| Crystal | Space group | System | experiment | Theory | Remark | Longitudinal speed of sound in a polycrystal [km/s] | Transverse speed of sound in a polycrystal [km/s] | Elastic Debye temperature [K] |
|---|---|---|---|---|---|---|---|---|
| TiWCo4 | #216 | - | - | PET-OMat-S (machine-learned potential) | - | 5.902 | 3.345 | 482.9 |
| ZrSiO4 | #216 | - | ZrSiO4 (zircon (metamict)): transverse speed of sound = 4.086 km/s (298 K, metamict, radiation-damaged; Hill average, ultrasonic pulse); ZrSiO4 (zircon, metamict): longitudinal speed of sound = 8.308 km/s (single crystal, 298 K, metamict (radiation-damaged), Hill average from single-crystal elastic constants, ultrasonic pulse), Debye temperature = 607.5 K (single crystal, 298 K, from elastic constants, metamict (radiation-damaged), another sample, Hill average, ultrasonic pulse) | rigid-ion Morse (force field) | - | 7.914 | 2.949 | 343.6 |
| ZrC | #225 | lattice parameters set to ZrN values | unstrained ZrC (Fm-3m): longitudinal speed of sound = 8.24 km/s (298 K); unstrained ZrC (NaCl type, Fm-3m): Debye temperature = 690 K (from elastic constants) | SevenNet-0 (machine-learned potential) | - | 8.922 | 4.965 | 713.3 |
| NiAg | #166 | - | - | DFT (LDA) | - | 5.117 | 2.523 | 357.2 |
| NbO | #221 | - | Debye temperature = 657 K (ordered defect NaCl, calorimetric, extrapolated to 0 K) | MACE-MPA-0 (machine-learned potential) | - | 7.276 | 3.683 | 525.7 |
| antiperovskite Sc3TlC | - | - | - | DFT-PBE | - | 5.787 | 3.641 | 447.9 |
| cubic SnTe | - | - | longitudinal speed of sound = 3250 m/s (ultrasonic pulse echo), transverse speed of sound = 1750 m/s (ultrasonic pulse echo), Debye temperature = 140 K (cubic) | DFT (LDA) | - | 3.788 | 2.224 | 234.0 |
| ordered AlP0.5As0.25Sb0.25 | #6 | - | - | DFT-PBE | - | 6.106 | 3.496 | 402.8 |
| coloradoite (HgTe) | - | - | longitudinal speed of sound = 2.76 km/s (298 K), Debye temperature = 143 K (zincblende, T → 0 limit, from elastic constants, ultrasonic pulse superposition) | DFT-r2SCAN | - | 2.761 | 1.343 | 136.6 |
| Cu | #225 | - | longitudinal speed of sound = 4.7 km/s (polycrystal, 293 K), transverse speed of sound = 2.31 km/s (298 K, isotropic medium value), Debye temperature = 347 K (compiled low-temperature limit) | DFT-PBEsol | doubtful | 5.241 | 2.564 | 382.6 |
| B1 InN | - | lattice parameters set to ZrN values | unstrained InN (P63mc): Debye temperature = 660 K (298 K) | PET-MAD-S 1.6 (machine-learned potential) | - | 6.545 | 3.678 | 529.8 |
| LiMgPdSn | F-43m | - | - | MACE-MPA-0 (machine-learned potential) | - | 4.328 | 2.313 | 297.8 |